Computed values

| crystal | symmetry | system | method | remark | result | experiment |
|---|---|---|---|---|---|---|
| IrRh2Sn | #139 | uniaxial [001] strain of +3.6% | PBEsol | - | calculated electronic band gap 0.0 eV | - |
| Cd2SSe | Pmn21 | - | PET-MAD-S 1.6 (machine-learned potential) | - | volume 27 A^3/atom | - |
| AlSb | - | - | PBE | - | incompressibility 49 GPa | bulk modulus = 59.3 GPa (single crystal, 300 K) |
| Au4InBi | R3 | -3% biaxial strain in the (0001) plane | PBEsol | - | mean biaxial stress (tension positive) -4.982 GPa | - |
| FePtPd2 | Fm-3m | at 4 GPa | PBE | - | average DOS within approximately ±0.2 eV of the Fermi level 0.756 states/eV per atom; avg. Fermi velocity v_F 3.080 10⁵ m/s; spin polarization near the Fermi level -24.12 %; maximum local spin moment 3.332 μB | - |
| PbHgTe2 | #166 | - | vdW-DF-cx | - | Debye characteristic temperature from elastic data 137.6 K | - |
| ordered HgSe0.75Te0.25 | #156 | - | Stillinger-Weber (force field) | - | incompressibility 48 GPa | - |
| SiSn | I-4m2 | - | GFN1-xTB (tight binding) | - | volume 19 A^3/atom | - |
| Ga2AlN3 | #186 | - | r2SCAN+rVV10 | - | calculated lowest direct band-gap energy E_dir 2.950 eV | Ga2AlN3 (alloy, P63mc): band gap = 4.09 eV (film, photoluminescence peak) |
| TaVCo2 | #123 | - | PET-OMat-S (machine-learned potential) | - | lowest zone-centre optic mode frequency (negative when imaginary) 112.5 1/cm | - |
| Ga3CeO4 | #38 | at 15 gigapascals | HSE06 | - | magnetization M 0.1 μ_B/atom | - |
| ReFe2Si | Fm-3m | - | PBEsol | - | lowest zone-centre optic mode frequency (negative when imaginary) 178.4 1/cm | - |
| auricupride (AuCu3) | - | - | PBEsol | - | density 12.55 g/cm3; mean nearest-neighbor separation 2.627 Å; unit-cell edge length a 3.715 Å; mean bond length between the Cu site and its 12 nearest neighbours 2.627 Å | a = 3.76 Å (Cu3Au type (L1_2)) |
| HgMg2SeTe2 | #156 | +2.4% (0001) biaxial strain, out-of-plane dimension fixed | GW (G₀W₀@PBE) | - | calculated electronic band gap 0.8 eV | - |
| ScGaGeSiO7 | #1 | (001)-plane biaxial strain: -1% | r2SCAN | - | lowest zone-centre optic mode frequency (negative when imaginary) 118.0 1/cm; average electronic part of the relative permittivity 3.451; orientationally averaged refractive index in the long-wavelength limit 1.858 | - |
| CaSO4 | F-43m | - | MACE-MPA-0 (machine-learned potential) | - | volume 26 A^3/atom | CaSO4 (Cmcm): volume = 12.72 Å³/atom (diffraction) |
| Ge2ZrTiO6 | #25 | - | r2SCAN | - | formation energy -2.3 eV atom⁻¹ | - |
| Li3In2 | #166 | - | r2SCAN | doubtful | mean nearest-neighbor separation 2.832 Å | - |
| Al3As2Sb | Cm | - | PET-OMAD-S (machine-learned potential) | without LO-TO splitting | ω_max(Γ) 360 1/cm | - |
| RuMoCN | #187 | - | PBEsol | - | volume 10 A^3/atom | - |
| rock salt GeC | - | - | r2SCAN | - | average DOS within approximately ±0.2 eV of the Fermi level 0.394 states/eV per atom; avg. Fermi velocity v_F 7.134 10⁵ m/s; Voigt–Reuss–Hill shear modulus 126.9 GPa; modulus of elasticity (Hill average) 310.1 GPa; elastic stiffness constant C11 304.6 GPa; elastic stiffness constant C12 126.6 GPa | - |
| hexagonal Co2Ge | - | - | PBEsol | - | formation energy -0.2 eV atom⁻¹ | - |
| Pt2Si | #225 | - | SevenNet-l3i5 (machine-learned potential) | - | volume 16 A^3/atom | Pt2Si (I4/mmm): volume = 15.49 Å³/atom (diffraction) |
| cubic Laves phase HfV2 | - | +2% (001) biaxial strain, out-of-plane dimension fixed | SevenNet-0 (machine-learned potential) | - | E(ε) − E(0) 11.63 meV/atom; mean biaxial stress (tension positive) 5.375 GPa | - |